First-principles data

- MgZn2BeTe4 [I-4]: HSE06 with spin-orbit coupling where it matters, averaged at 300 K, over all directions average effective mass of holes with the HSE06 hybrid functional 0.57 m0
- AgGeH2SI3 [Cc], carriers: holes: HSE06 with spin-orbit coupling where it matters, averaged at 300 K, over all directions average effective mass of holes with the HSE06 hybrid functional 0.63 m0
- MgZn3O4 [Pmn2_1], carriers: holes: HSE06 with spin-orbit coupling where it matters, averaged at 300 K, over all directions average effective mass of holes with the HSE06 hybrid functional 2.53 m0
- Ge4Se3S [Pmn2_1]: HSE06 with spin-orbit coupling where it matters, averaged at 300 K, over all directions average effective mass of holes with the HSE06 hybrid functional 0.40 m0
- CuPt-ordered GaAlAs2: HSE06 with spin-orbit coupling where it matters, averaged at 300 K, over all directions average effective mass of holes with the HSE06 hybrid functional 0.47 m0
- BeGa4P4Se [Pmn21], carriers: holes: HSE06 with spin-orbit coupling where it matters, averaged at 300 K, over all directions average effective mass of holes with the HSE06 hybrid functional 0.38 m0
- Tl3SbS3 [R3m]: HSE06 with spin-orbit coupling where it matters, averaged at 300 K, over all directions average effective mass of holes with the HSE06 hybrid functional 0.59 m0 [expt.: hole mass = 0.196 m_e (light holes, 10 K, from exciton line shapes in wavelength-modulated reflection)]
- CdZnBe2Te4 [I-4]: HSE06 with spin-orbit coupling where it matters, averaged at 300 K, over all directions average effective mass of holes with the HSE06 hybrid functional 0.46 m0
- CaMg2AsP [Pnma]: HSE06 with spin-orbit coupling where it matters, averaged at 300 K, over all directions average effective mass of holes with the HSE06 hybrid functional 0.81 m0
- Cu8SiS6 [Pmn2_1]: HSE06 with spin-orbit coupling where it matters, averaged at 300 K, over all directions average effective mass of holes with the HSE06 hybrid functional 1.40 m0
- zinc-blende AlAs [F-43m]: HSE06 with spin-orbit coupling where it matters, averaged at 300 K, over all directions average effective mass of holes with the HSE06 hybrid functional 0.56 m0
- MgGeP2 [I-42d]: HSE06 with spin-orbit coupling where it matters, averaged at 300 K, over all directions average effective mass of holes with the HSE06 hybrid functional 0.45 m0
- ZnInGaP4H4 [I-4]: HSE06 with spin-orbit coupling where it matters, averaged at 300 K, over all directions average effective mass of holes with the HSE06 hybrid functional 0.84 m0
- SrSnN2 [I-42d]: HSE06 with spin-orbit coupling where it matters, averaged at 300 K, over all directions average effective mass of holes with the HSE06 hybrid functional 0.95 m0
- Be2C [Fm-3m]: HSE06 with spin-orbit coupling where it matters, averaged at 300 K, over all directions average effective mass of holes with the HSE06 hybrid functional 0.44 m0
- Zn4Be6Ge3Si7N20 [Pm], carriers: holes: HSE06 with spin-orbit coupling where it matters, averaged at 300 K average effective mass of holes with the HSE06 hybrid functional 1.25 m0